Simulation summary

Cs2LaBiSe4 in R-3m by HSE06+D3 -> computed least direct gap 2.05 eV, density 5.81 g/cm³, energy above competing phases 5 meV/atom
NaLiS in #129 by HSE06 hybrid DFT -> computed band gap 4.20 eV
HgBr2 in Pnma by HSE06 hybrid DFT -> computed band gap 3.28 eV; vs measured: HgBr2 (Cmc21): band gap 3.3 eV
H-phase Ti<sub>2</sub>AlN by HSE06 hybrid DFT -> computed band gap 0.00 eV; vs measured: band gap 0 eV (MAX phase, a metal, no gap)
CaMg<sub>2</sub>N<sub>2</sub> in #164 by r²SCANh -> computed band gap 3.42 eV; vs measured: band gap 3.2 eV (trigonal P-3m1, powder, 300 K, diffuse reflectance)
Ti4O5 in I4/m by r²SCAN+U -> bulk modulus 180 GPa
CuZrF6 in I4/mmm by r2SCAN meta-GGA -> magnetic moment 0.12 μB per atom
Ti<sub>2</sub>W<sub>2</sub>Os<sub>2</sub>Si<sub>3</sub> in #46 by GGA-PBE -> formation energy -0.51 eV per atom
Ba<sub>3</sub>InO<sub>4</sub>F in #215 by r2SCAN meta-GGA -> density 5.51 g/cm³, energy above competing phases 63 meV/atom, cohesive energy 5.04 eV/atom
CsBaInTe3 in Cmcm by GGA-PBE -> magnetic moment 0.00 μB per atom
ScCoH<sub>6</sub> in #216 by r2SCAN meta-GGA -> volume 7.5 Å³ per atom
BaFeH<sub>8</sub> in #129 by HSE06 hybrid DFT -> computed least direct gap 3.89 eV
BaSrCaBr<sub>6</sub> in #149 by optB88-vdW -> magnetic moment 0.00 μB per atom
B1 LaSb by derived from r²SCAN and from the RPA on formation and cohesion (on PBE's orbitals) -> correction by the RPA to the formation energy 0.16 eV per atom
Li<sub>3</sub>BAs<sub>2</sub>Se<sub>8</sub> in #1 by r2SCAN meta-GGA -> magnetic moment 0.00 μB per atom
CoCrO(AsO<sub>4</sub>) in #15 by PBE+U -> largest atomic moment 2.58 μB, magnetisation 0.00 T, lead of parallel spins over the best other order -8 meV per magnetic atom
AgTe3 in C2 by r2SCAN meta-GGA -> density 5.52 g/cm³, energy above competing phases 58 meV/atom, cohesive energy 2.40 eV/atom
RbK3Pt2Te4 in Pmm2 by HSE06 hybrid DFT -> computed least direct gap 2.14 eV
TlAgS in #62 by r2SCAN meta-GGA -> formation energy -0.29 eV per atom; vs measured: formation enthalpy -72.91 kJ/mol, or -0.2519 eV/atom (298 K, EMF)
BaNiO2 in Fdd2 by r2SCAN meta-GGA -> largest altermagnetic splitting 0.31 eV, mean altermagnetic splitting 0.052 eV, lead of the best altermagnetic order over the best other 6.0 meV per magnetic atom
NbOCl<sub>3</sub> in #102 by r²SCAN+D4 -> magnetic moment 0.00 μB per atom
LiHo<sub>4</sub>CoO<sub>8</sub> in #12 by r²SCAN+U -> density 9.09 g/cm³, energy above competing phases 103 meV/atom
BiHfTaS<sub>6</sub> in #146 by r²SCAN+rVV10 -> formation energy -1.12 eV per atom
NaHf<sub>2</sub>VF<sub>11</sub> in #12 by r²SCAN+U -> spin polarisation of a current along its best direction 0.0 %, largest altermagnetic splitting 0.00 eV, mean altermagnetic splitting 0.000 eV